Q: What does r²SCAN give for ordered Cd0.5Zn0.5Te in Pmn2_1 (under biaxial strain of +2% in the (001) plane, other dimensions fixed)?
A: The energy relative to the unstrained cell is 7.627 meV/atom and the mean in-plane stress, positive in tension is 1.944 GPa.

Task: estimate the GGA-PBEsol result for ordered In0.75Ga0.25P in Amm2.
Answer: mean electron mass 0.06 m_e

Q: What does revPBE give for Cd2Pb3Se2Te3 in Cm (remark: doubtful: it relaxed to a cell whose proportions differ from the given one's by over 8%)?
A: The volume is 40.4 Å³/atom.

Task: estimate the MACE-MPA-0 (machine-learned potential) result for HgSnSTe in R3m.
Answer: volume 27.0 Å³/atom

Q: What does HSE give for YIn2N3 in Immm?
A: The theoretical band gap is 1.18 eV.

Q: What does rev-vdW-DF2 give for Bi2OS2 in P4/nmm?
A: The volume is 22.0 Å³/atom.

Task: estimate the PET-OMat-S (machine-learned potential) result for CaGa2Si2 in P4mm.
Answer: elastic constant C11 51.58 GPa, elastic constant C12 39.78 GPa, elastic constant C13 26.99 GPa, elastic constant C33 56.70 GPa and elastic constant C44 -17.88 GPa

Q: What does GGA-PBE give for half-Heusler MnPdSb (ferromagnetic (001) sheets with alternating magnetization)?
A: The density of states within about 0.4 eV of the Fermi level is 0.462 states/eV per atom, the largest spin moment on one atom is 4.000 μB and the energy relative to the ferromagnetic start is 121.3 meV per Mn atom.
In the lab, MnPdSb (F-43m) shows an ordered moment of 3.95 μB (for Mn, XMCD sum rules).

Task: estimate the LDA result for Sn2Ge3Si3 in Pm.
Answer: energy of formation 0.08 eV/atom

Task: estimate the SevenNet-l3i5 (machine-learned potential) result for Sc3AlO6 in R32.
Answer: bulk modulus 181 GPa

Q: What does GGA-PBEsol give for TaWC2 in R-3m (under biaxial strain of -1.5% in the (10-10) plane)?
A: The theoretical band gap is 0.00 eV.

Task: estimate the GGA-PBEsol result for NaSn3 in Pm-3m (-1.2% uniaxial strain along [001]).
Answer: volume 25.5 Å³/atom

Q: What does SevenNet-0 (machine-learned potential) give for InBa2NbO6 in P4/mmm?
A: The elastic constant C44 is 65.03 GPa, the Poisson's ratio (Hill average) is 0.266, the longitudinal speed of sound in a polycrystal is 5.904 km/s, the transverse speed of sound in a polycrystal is 3.332 km/s and the elastic Debye temperature is 447.3 K.

Q: What does PET-OMAD-S (machine-learned potential) give for WC-type NbN in P-6m2 (at 2.5 GPa)?
A: The volume is 10.6 Å³/atom.
As measured, NbN (P-6m2) at ambient pressure has a volume of 10.44 Å³/atom (diffraction).

Task: estimate the GGA-PBE result for KLiTe2 in P63/mmc (at 1.5 GPa).
Answer: volume 33.0 Å³/atom

Task: estimate the GGA-PBEsol result for AuBiP2O7 in C2 (remark: doubtful).
Answer: hole mass (harmonic mean over directions) 2.574 m_e

Q: What does HSE give for ZnSnO2 in Pm?
A: The theoretical band gap is 1.06 eV.

Task: estimate the PBE0@PBE result for ordered MoSe1.5Te0.5 in P3m1 (under biaxial strain of -0.5% in the (0001) plane).
Answer: theoretical band gap 1.65 eV
Experiment gives MoSe1.5Te0.5 (alloy, P63/mmc) an optical gap of 1.42 eV (1 layer, photoluminescence peak).

Task: estimate the vdW-DF result for Si2CGe in P3m1.
Answer: density of states within about 0.4 eV of the Fermi level 0.227 states/eV per atom

Task: estimate the HSE06@PBE result for Hf5SiN8 in I-4.
Answer: theoretical smallest direct gap 2.747 eV

Q: What does PBEsol+D3(BJ) give for ordered In0.5Ga0.5P0.5Sb0.5 in Pmm2 (under biaxial strain of +2.4% in the (100) plane)?
A: The energy relative to the unstrained cell is 11.75 meV/atom and the mean in-plane stress, positive in tension is 2.984 GPa.

Task: estimate the PET-OMAD-S (machine-learned potential) result for K2Be2AsP in P-6m2.
Answer: lowest optical phonon at the zone centre (negative if imaginary) 74.86 cm⁻¹

Q: What does rigid-ion Morse (force field) give for MnSnO3 in R3c (-3% biaxial strain in the (0001) plane)?
A: The energy relative to the unstrained cell is 19.89 meV/atom and the mean in-plane stress, positive in tension is -9.225 GPa.

Q: What does revTPSS give for ordered CuGa0.5Al0.5O2 in P-3m1?
A: The mean electron mass is 0.54 m_e.

Q: What does LDA give for ZnSnO3 in C2/m ([001] axis strained uniaxially by -3%)?
A: The longest distance from Zn to its first shell of neighbours is 1.977 Å and the mean transverse strain is 0.881 %.

Task: estimate the vdW-DF result for hcp Zn in P6_3/mmc (under biaxial strain of +2.25% in the (11-20) plane) (remark: without LO-TO splitting).
Answer: top optical phonon 155 cm-1
Measurements on unstrained Zn (hcp, P63/mmc) find a highest zone-centre phonon of 4.57 THz (80 K, Γ3+ mode).

Task: estimate the HSEsol result for Ba2CoMoO6 in Fm-3m (remark: not the ground state).
Answer: theoretical band gap 0.00 eV

Task: estimate the GGA-PBEsol result for GaSb in P4/mmm (same cell size and shape as AlSb).
Answer: density of states within about 0.2 eV of the Fermi level 0.516 states/eV per atom and mean Fermi velocity 13.13 10⁵ m/s

Q: What does LDA give for Ba4Zr3TaO12 in Im-3m?
A: The energy of formation is -3.60 eV/atom.

Task: estimate the GGA-PBEsol result for PdCo2RuGe2 in P-6m2 (at 20 GPa).
Answer: net moment 0.00 μB/atom

Task: estimate the HSEsol result for rutile (TiO2) (under biaxial strain of -1% in the (001) plane).
Answer: theoretical band gap 3.28 eV
Experimentally, unstrained TiO2 (rutile, P42/mnm) has a band gap of 3.0 eV.

Q: What does HSE06@PBE give for Li2GeTeO6 in R3?
A: The theoretical smallest direct gap is 3.223 eV.
In the lab, Li2GeTeO6 (R3) shows a band gap of 4.65 eV (powder, diffuse reflectance).